Simulation summary

- Ga3RuY3Ge2 (10-10) [P-62m, hexagonal], 6.0-Å-thick slab: PET-OMAD-S (machine-learned potential) γ_surf 1.24 J m⁻²
- InPd [C2/m, monoclinic]: hybrid DFT (HSE06) N(E) within ~0.4 eV of EF 0.308 states/eV per atom
- WTiZrSi2 [Cmmm, orthorhombic]: AM05 V/N 15.5 Å^3/atom
- Ga2AlNP2 [I-4m2]: r2SCAN+D3(BJ) ΔHf -0.44 eV atom⁻¹
- ordered FrBr0.4I0.6 [C2/m, monoclinic]: r2SCAN+D3(BJ)-ATM electron effective mass 0.33 mₑ
- HgPd5P [P4/mmm, tetragonal], Au_Hg, 1 out of 4: DFT (PBEsol) N(E) within ~0.4 eV of EF 0.463 states/eV per atom
- TiS2 [I41/amd], Fe substituting for Ti, 1 in 8: hybrid DFT (HSE06) (remark: doubtful: the moment doesn't fit the electron count, so bands are partly filled on this k-mesh) calculated E_gap (HOMO-LUMO) 0.000 eV, total spin magnetic moment of the cell 1.5 Bohr magnetons, largest local spin magnetic moment μ_spin 1.930 Bohr magnetons
- Bi2Ta3S6 [P63/mcm, hexagonal], Fe_Bi, 1 out of 8: DFT (r2SCAN) unit-cell parameter a 5.750 Å, unit-cell edge length c 16.92 Å, mean dopant–neighbour distance over the 2 closest atoms 2.272 Å, atomic volume change ΔΩ/Ω0 -2.814 %
- V2Nb [Fd-3m, cubic]: DFT (r2SCAN) (remark: doubtful: the average over energy may be far from the value at the Fermi level itself, and can even change the other way) N(E) within ~0.4 eV of EF 1.291 states/eV per atom
- AgAu2 (100) [Pnma, orthorhombic], 11.6-Å-thick slab: EAM (force field) γ_surf 1.17 J m⁻²
- Ta2CuO6 [Immm, orthorhombic], W_Ta, 1 out of 8: LDA+U calculated widest gap in the density of states around EF 0.576 eV, calculated E_gap (HOMO-LUMO) 0.000 eV; vs expt.: undoped Ta2CuO6 (phase not stated): band gap 2.4 eV
- Ir4NbY2Si3 [P-4m2, tetragonal], Ga_Si (5-fold site), 1 out of 12: DFT (PBEsol) energy of substitution 1.11 eV
- Ag2AsS3 [Imm2], (010) surface, 17.1 Å film: DFT (LDA) electron work function 5.67 eV
- W2SeTe3 [P21/m], sheet, 2 layers: vdW-DF2 energy of cleavage 0.29 J m⁻²
- ReZnF6 (11-20) [R-3, rhombohedral], 7.8-Å-thick slab: DFT (r2SCAN) largest local spin magnetic moment μ_spin 1.759 Bohr magnetons
- GaZn2CaSi (100) [I-4m2, tetragonal], 4.0-Å-thick slab: r2SCAN+SOC γ_surf 0.86 J m⁻²
- ordered Sn0.0625Ge0.6875Si0.25 [P1, triclinic], neutral V_Si (site 1 of 4), 32-atom supercell, referenced to the pure elements: DFT (PBEsol) formation enthalpy 2.38 eV
- GaIn2Te3 (100) [C2/m, monoclinic], 6.4-Å-thick slab: DFT (LDA) (remark: doubtful: it includes the strain energy of another functional's geometry) γ_surf 0.56 J m⁻²
- ordered HfSe1.8Te0.2 [P3m1, trigonal], Cl_Se (site 1 of 9), 1 out of 27: PET-OMat-S (machine-learned potential) (remark: doubtful: it includes the strain energy of another functional's geometry) energy of substitution -0.57 eV
- ordered TiTa1.5Nb0.5Mo5 [Pmmm, orthorhombic]: MACE-MPA-0 (machine-learned potential) ΔHf -0.13 eV atom⁻¹
- HgPd (001) [P213, cubic], 5.2-Å-thick slab: v2-sregTM electron work function 4.47 eV
- AlNi4Zr5 [P4/m, tetragonal]: DFT (r2SCAN) unit-cell parameter a 7.161 Å, unit-cell edge length c 3.315 Å
- Cd2SnO4 [Pbam]: r2SCAN+D3(BJ)-ATM V/N 12.6 Å^3/atom; vs expt.: volume 12.51 Å³/atom (diffraction)
- ZnIrYCa [C2, monoclinic]: DFT (PBEsol) N(E) within ~0.4 eV of EF 0.627 states/eV per atom